DFT results

We ran DFT-PBEsol on Mg4Si3GeN8 (P1) and found that its conduction-band effective mass is 0.33 mₑ.
When the neutral V<sub>K</sub> defect in CsKBr<sub>2</sub> (R-3m) (periodic cell with 28 atoms) is calculated with DFT-PBE, the total magnetization of the cell is 0.997 μ_B and the maximum site-projected spin moment is 0.081 μ_B.
Measurements on NiGe (Pnma) find a volume of 13.40 Å³/atom (diffraction). We ran DFT-PBE on orthorhombic NiGe and found that its V/N is 13.7 Å³ per atom.
When the (110) surface of PtSn4 (Ccce) (11.2 Å film) is calculated with DFT-r2SCAN, the average nearest-neighbor distance is 2.722 Å, the separation of the film's two opposite outermost atomic planes is 10.36 Å and the closest atom–atom distance is 2.691 Å.
We ran DFT-PBE on WMo<sub>2</sub>Si<sub>6</sub> (Immm) and found that its calculated band gap is 0.00 eV.
We ran rev-vdW-DF2 on a neutral Sb vacancy in Sb2Te3 (R-3m) (35-atom cell, Te-rich) (remark: doubtful: it includes the strain energy of another functional's geometry) and found that its ΔE<sub>f</sub> is 1.03 eV.
We ran WC on In2GaAsP2 (Cc) (remark: doubtful: it includes the strain energy of another functional's geometry) and found that its mixing energy relative to Ga<sub>3</sub>AsP<sub>2</sub> and In<sub>3</sub>AsP<sub>2</sub> in the Cc structure is 8.080 meV atom⁻¹.
When the (11-20) InY<sub>2</sub>AlN<sub>4</sub> surface (P3m1) (7.2 Å thick) is calculated with DFT-PBEsol, the E<sub>vac</sub> − E<sub>CBM</sub> is 2.60 eV.
We ran DFT-PBE on the (001) FeSb<sub>2</sub> surface (Pnnm) (4.7 Å thick) (remark: doubtful: it includes the strain energy of another functional's geometry) and found that its E<sub>surf</sub> is 1.18 J m⁻².
When the (100) Pb<sub>2</sub>Si<sub>3</sub>C<sub>5</sub> surface (C2) (15.0 Å thick) is calculated with DFT-PBE, the E<sub>vac</sub> − E<sub>CBM</sub> is 3.09 eV.
We ran DFT-PBE on the K<sub>Ba</sub> defect in EuGe2-type BaSi<sub>2</sub> (1 out of 9) and found that its density of electronic states g(E) within roughly 0.4 eV on either side of the Fermi level is 0.330 states/eV per atom.
We ran WC on the (11-20) Pb<sub>4</sub>SnSe<sub>4</sub>Te surface (R3m) (6.5 Å thick) and found that its VBM depth below vacuum is 4.47 eV.
When InGaSe2 (R3m) is calculated with PBE+D3(BJ), the enthalpy of formation is -0.49 eV atom⁻¹.
When NaCuSe (P4/nmm) is measured, the volume is 19.11 Å³/atom (diffraction). When NaCuSe (P4/nmm) is calculated with DFT-PBEsol, the V/N is 18.4 Å³ per atom.
We ran DFT-PBE on the (001) CoNiGeSi surface (P2<sub>1</sub>/m) (11.7 Å thick) and found that its calculated band gap is 0.00 eV.
When Bi4SSe3Te2 (C2/m) is calculated with PBE+D3(BJ), the calculated band gap is 0.00 eV.
In experiments on bulk Ga2O3 (β, C2/m), the smallest direct gap is 4.9 eV (ARPES). When the (11-20) Ga<sub>2</sub>O<sub>3</sub> surface (R-3) (5.1 Å thick) is calculated with r2SCAN+D4, the calculated direct gap E<sub>g</sub>,dir is 2.899 eV.
When the (110) surface of YScN2 (P4/mmm) (11.7 Å film) is calculated with PET-MAD-S 1.6 (machine-learned potential), the E<sub>surf</sub> is 1.10 J m⁻².
We ran PBE+D3(BJ) on a sheet of In2SeS (R3m) (4 layers) and found that its cleavage energy E<sub>cl</sub> is 0.32 J m⁻².
When an atomically thin sheet of Ge<sub>2</sub>CO<sub>2</sub> (I-4m2) (1-layer) is calculated with PBE+D3(BJ), the VBM depth below vacuum is 7.55 eV.
We ran DFT-PBE on the (100) surface of HfZrSi4 (Pmma) (7.3 Å film) and found that its electron work function is 4.28 eV.
We ran rev-vdW-DF2 on an atomically thin sheet of alpha-GeS (N = 4 layers) and found that its average nearest-neighbor distance is 2.448 Å, its thickness between the outermost atoms is 18.41 Å and its average interlayer spacing is 5.264 Å.
When the (110) surface of Cu (Fm-3m) is measured, the work function is 4.48 eV (fcc, single crystal, (110) face, photoemission). When the (110) fcc Cu surface (10.1 Å thick) is calculated with PW91, the electron work function is 4.19 eV.
We ran DFT-PBE on a thin film exposing the (100) face of WGeSi (about 8 Å thick, with carbon in place of the outermost germanium) and found that its density of electronic states g(E) within roughly 0.2 eV on either side of the Fermi level is 0.468 states/eV per atom.
We ran LAK on the neutral V<sub>N</sub> defect (site 1 of 2) in β-Si<sub>3</sub>N<sub>4</sub> (periodic cell with 28 atoms) and found that its total magnetization of the cell is 1 μ_B and its maximum site-projected spin moment is 0.118 μ_B.
When K<sub>4</sub>ZnCd<sub>3</sub>O<sub>6</sub> (P1) is calculated with MACE-MPA-0 (machine-learned potential), the polycrystalline shear wave velocity is 2.139 km s⁻¹ and the elastic Debye temperature θ<sub>D</sub> is 270.4 K.
When the (001) delta′-Ti<sub>2</sub>N surface (8.9 Å thick) is calculated with BLYP, the density of electronic states g(E) within roughly 0.2 eV on either side of the Fermi level is 0.602 states/eV per atom.
When a thin film exposing the (001) face of Al<sub>2</sub>Si<sub>2</sub>O<sub>7</sub> (slab thickness of about 9 Å, indexed in the ordered cell, Al atoms nearest the surface replaced with Ga) is calculated with DFT-PBEsol, the calculated band gap is 4.01 eV.
Experiment gives GaP (F-43m) a volume of 20.24 Å³/atom (diffraction). We ran PET-OMAD-S (machine-learned potential) on cubic GaP and found that its V/N is 20.1 Å³ per atom.
Experiment gives SiO2 (quartz, P3121) a mean surface energy of 0.78 J/m² (powder). We ran DFT-PBEsol on the (0001) α-quartz SiO<sub>2</sub> surface (9.1 Å thick) and found that its E<sub>surf</sub> is 2.40 J m⁻².
When MgCdSSe (R3m) is calculated with DFT-PBE, the calculated density is 3.896 g/cc, the average nearest-neighbor distance is 2.520 Å and the average distance between Cd and its 4 nearest neighbours is 2.606 Å.
When HfZrNb2N4 (Pmm2) is calculated with PET-MAD-S 1.6 (machine-learned potential), the mixing energy relative to ZrNbN<sub>2</sub> and HfNbN<sub>2</sub> in the P3m1 structure is -1.118 meV atom⁻¹.